Calculated properties

Compound & Space group & Case & Method & Remark & Result & expt. \\
\hline
KNa4CuO2Se & P4/mmm, No. 123 & - & r2SCAN meta-GGA & - & V/N 20.7 Å^3/atom & - \\
LaMg2Cu2 & I4/mmm, No. 139 & - & DFT-LDA & - & near-Fermi-level density of states (DOS, window half-width ≈ 0.2 eV) 0.624 states/eV per atom & - \\
Cd2MgBeS2Se2 & Pm, No. 6 & - & OFR2 & - & V/N 22.9 Å^3/atom & - \\
Al4PAs3 & Pm, No. 6 & - & DFT-LDA & - & hole effective mass m_h* harmonically averaged over directions 0.314 m_e & - \\
B1 AlN & - & - & DFT-LDA & - & V/N 8.1 Å^3/atom & AlN (P63mc): volume 10.43 Å³/atom (diffraction) \\
MgZrRuCu & P4mm & - & r2SCAN meta-GGA & - & density ρ 7.042 g cm⁻³; nearest-neighbor distance averaged over all atoms 2.719 Å; unit-cell edge length a 3.261 Å; unit-cell parameter c 6.213 Å; average of the 14 shortest interatomic distances from the Cu site 2.976 Å & - \\
Cr2MoRu & R-3m, No. 166 & - & MACE-MPA-0 (machine-learned potential) & - & Voigt–Reuss–Hill shear modulus 80.62 GPa; E_Hill 217.2 GPa; C11 335.0 GPa; C12 187.8 GPa; C44 85.66 GPa; highest phonon frequency at q = 0 for the cell used in the calculation 224.1 cm^-1 & - \\
BePb2SnTe4 & P2/m, No. 10 & - & PET-MAD-S 1.6 (machine-learned potential) & - & ΔE_f -0.21 eV atom⁻¹ & - \\
ZnSiO3 & R3c, No. 161 & - & G0W0+BSE & - & index of refraction at 589 nm (excitons included) 1.902 & ZnSiO3 (amorphous): refractive index 1.65 (at 589 nm) \\
Sc4GaN5 & I4/m & - & PET-OMat-S (machine-learned potential) & without LO-TO splitting & highest-frequency Γ mode without LO–TO splitting 553 cm^-1 & - \\
Pb2Zn2SeSTe2 & Pm, No. 6 & - & PET-MAD-S 1.6 (machine-learned potential) & - & lowest q = 0 optical phonon frequency ν_opt (minus sign if imaginary) 34.97 cm^-1 & - \\
Hf2MoIn & P4/mmm & at 6 GPa & r2SCAN meta-GGA & - & relative change in volume ΔV/V_0 -4.140 % & - \\
Ag2PbSiTe4 & I-42m & - & vdW-DF-cx & doubtful: it includes the strain energy of another functional's geometry & ΔE_f -0.01 eV atom⁻¹ & - \\
HfZr2VN4 & Pmmm, No. 47 & at the lattice parameters of HfZr2TiN4 & HSE06 hybrid DFT & - & near-Fermi-level density of states (DOS, window half-width ≈ 0.2 eV) 0.182 states/eV per atom; degree of spin polarisation around E_F -14.71 %; maximum atom-resolved spin moment 2.082 Bohr magnetons & - \\
TaRuCo & P63/mmc, No. 194 & at 9 GPa & HSE06 hybrid DFT & - & lowest q = 0 optical phonon frequency ν_opt (minus sign if imaginary) 102.7 cm^-1 & - \\
Be4CdTe5 & I-4m2, No. 119 & under uniaxial strain of -1.6% in the [001] direction & r2SCAN meta-GGA & - & V/N 24.7 Å^3/atom & - \\
Ti2WMoS2Se6 & Pmm2, No. 25 & (010)-plane biaxial strain: +2%, cell clamped out of plane & r2SCAN meta-GGA & - & near-Fermi-level density of states (DOS, window half-width ≈ 0.4 eV) 0.507 states/eV per atom & - \\
Ni10SnGe & C2/m, No. 12 & - & GGA-PBEsol & - & ΔE_f -0.14 eV atom⁻¹ & - \\
TaNi2Cu & I-4m2, No. 119 & at the lattice parameters of ZrNi2Cu & GGA-PBEsol & - & resistivity–mean free path product in the basal plane 7.630 10⁻¹⁶ Ω m²; ρ_0 × λ (∥ c) 39.07 10⁻¹⁶ Ω m² & - \\
orthorhombic Sb2Se3 & Pnma & +2% uniaxial strain along [001] & HSE06+D3 & - & V/N 27.8 Å^3/atom & unstrained Sb2Se3 (Pnma): volume 27.09 Å³/atom (diffraction) \\
Cu2InGaS4 & I-4 & - & HISS & - & calculated E_gap 2.38 eV & - \\
TiNbPtAl5 & Pmm2, No. 25 & - & PET-OMat-S (machine-learned potential) & - & Voigt–Reuss–Hill shear modulus 73.42 GPa; E_Hill 184.1 GPa; ν_H 0.254; v_L (polycrystal) 6.015 km/s; v_t (polycrystal) 3.454 km/s; Debye temperature (elastic) 454.4 K & - \\
NbFePtPd & I-4m2, No. 119 & at the lattice parameters of VFePtPd & r2SCAN meta-GGA & - & calculated E_gap 0.00 eV & - \\
beta-NiAs2 & - & - & revTPSS & - & near-Fermi-level density of states (DOS, window half-width ≈ 0.2 eV) 0.409 states/eV per atom & - \\
MgFeNi2C & P4/mmm, No. 123 & - & PET-OMat-S (machine-learned potential) & - & V/N 10.9 Å^3/atom & - \\
GaAl2NP2 & P3m1 & - & GGA-PBEsol & - & lowest q = 0 optical phonon frequency ν_opt (minus sign if imaginary) 79.82 cm^-1 & - \\
antiperovskite Sr3SnO & Pm-3m, No. 221 & under uniaxial strain of +0.8% in the [001] direction & SCAN & - & V/N 27.3 Å^3/atom & - \\
AlIn3N4 & P-43m, No. 215 & - & mBEEF & - & V/N 14.2 Å^3/atom & - \\
AlB4N4P & R3m, No. 160 & sheared by +1.2% between the [11-20] and [1-100] axes & GGA-PBEsol & without LO-TO splitting & highest-frequency Γ mode without LO–TO splitting 1113 cm^-1 & - \\
NiLi7 & Fm-3m, No. 225 & - & DFT-LDA & - & V/N 15.0 Å^3/atom & - \\
RbY2InS4 & P-6m2 & +2% biaxial strain in the (11-20) plane, other dimensions held & optB88-vdW & - & calculated E_gap 1.83 eV & - \\
RbMg4P2As & P4/mmm & +3.6% uniaxial strain along [100] & PET-OMat-S+D3(BJ) (machine-learned potential) & - & lowest q = 0 optical phonon frequency ν_opt (minus sign if imaginary) 42.22 cm^-1 & - \\